Within r2SCAN, wadsleyite (dimagnesium silicate) in Imma is found to have a volume of 10 Å³ per atom. In the lab, Mg2SiO4 (Imma) shows a volume of 9.61 Å³/atom (diffraction).

Zr3O in R-3c was studied in r2SCAN, where its volume equals 18 Å³ per atom. Experimentally, it has a volume of 17.83 Å³/atom (diffraction).

Within r2SCAN, V9Se8 in P1 is found to have a volume of 19 Å³ per atom.

Within r2SCAN+U, La3WO7 in P2_1/m is found to have a volume of 15 Å³ per atom.

Zn4O3S in I-42m was studied in r2SCAN, where its volume equals 13 Å³ per atom.

Within r2SCAN, huntite-type terbium aluminium borate is found to have a volume of 9 Å³ per atom. When it is measured, the volume is 9.06 Å³/atom (100 K, diffraction).

Within r2SCAN, BiSc3S6 in P2_1/m is found to have a volume of 21 Å³ per atom.

Within r2SCAN+rVV10, InAsS in P2_1/m is found to have a volume of 22 Å³ per atom.